Simulation summary

In2AlN2As (P3m1) was studied in BEEF-vdW, where its volume per atom equals 18.1 Å^3/atom.
Within GGA-PBEsol, Hf2OSn (Cc) (remark: doubtful: it relaxed to a cell whose proportions differ from the given one's by over 8%) is found to have a volume per atom of 17.8 Å^3/atom.
MgIn2SiN4 (I-42m) was studied in BLYP, where its volume per atom equals 13.9 Å^3/atom.
S7SeTi2Zr2 (P3m1) was studied in rev-vdW-DF2, where its volume per atom equals 20.9 Å^3/atom.
Within PET-OMat-S (machine-learned potential), La4Pt3Zn (Pmm2) is found to have a volume per atom of 26.1 Å^3/atom.
Ga5Al3TeSe7 (P3m1) (-0.75% biaxial strain in the (0001) plane) was studied in PET-OMat-S+D3(BJ) (machine-learned potential), where its volume per atom equals 24.9 Å^3/atom.
Within MACE-MPA-0 (machine-learned potential), Ru3Co2Ag5 (R-3m) is found to have a volume per atom of 15.7 Å^3/atom.
AgBaO4P (I-4) was studied in r²SCAN, where its volume per atom equals 18.8 Å^3/atom.
InCuO (Cmme) was studied in MACE-MPA-0 (machine-learned potential), where its volume per atom equals 17.7 Å^3/atom.
Within HSE12s, Cd3Rh2 (P-3m1) is found to have a volume per atom of 19.0 Å^3/atom.
CCuS2Ta2 (P3m1) was studied in SevenNet-0 (machine-learned potential), where its volume per atom equals 14.7 Å^3/atom.
GaMn2NNi (P4/mmm) was studied in GGA-PBEsol, where its volume per atom equals 10.5 Å^3/atom.
Within HSE12+SOC, CoV2 (I4/mcm) is found to have a volume per atom of 12.1 Å^3/atom.
FePdS2 (P-6m2) (-3% uniaxial strain along [0001]) was studied in DFT-LDA, where its volume per atom equals 14.1 Å^3/atom.
Cd5HgSTe5 (Pmm2) was studied in r²SCAN, where its volume per atom equals 33.5 Å^3/atom.
Cr7Ir (P4/mmm) was studied in SevenNet-0 (machine-learned potential), where its volume per atom equals 12.0 Å^3/atom.
As3CrS2Se6 (C2/m) was studied in r2SCAN+rVV10, where its volume per atom equals 22.0 Å^3/atom.
Within r²SCAN, ordered Ta0.5Nb0.5B2 (P6/mmm) is found to have a volume per atom of 9.2 Å^3/atom.
S6Se4Sn4Ta (P3m1) was studied in HSE06+D3(BJ), where its volume per atom equals 22.1 Å^3/atom.
CuHf6SeTe (P-6) was studied in r2SCAN+SOC, where its volume per atom equals 19.7 Å^3/atom.
B3GaN3P (Imm2) was studied in r2SCAN+D3(BJ) (remark: doubtful: it relaxed to a cell whose proportions differ from the given one's by over 8%), where its volume per atom equals 15.6 Å^3/atom.
Cu3Pd3Sn2 (Pmmm) was studied in PET-OMat-S (machine-learned potential), where its volume per atom equals 15.5 Å^3/atom.
In4LaRh2Y (C2/m) was studied in PET-OMat-S (machine-learned potential), where its volume per atom equals 22.9 Å^3/atom.
Within r2SCAN+D3(BJ), C12H8AgN5O3 (C2) (at 2 GPa) is found to have a volume per atom of 9.6 Å^3/atom. Measurements on C12H8AgN5O3 (C2) at ambient pressure find a volume of 11.46 Å³/atom (293 K, diffraction).